Computed values

compound  symmetry  case  experiment  functional  calculated band gap [eV]
GeSSeSn  R3m, no. 160  (11-20) surface plane, 8.0-Å-thick slab  -  HSE06@PBE  1.2
1T-SSeSn  -  freestanding sheet, 2 monolayers  SSeSn (alloy, P-3m1): band gap = 1.59 eV (nanostructure, diffuse reflectance)  DFT-LDA  0.7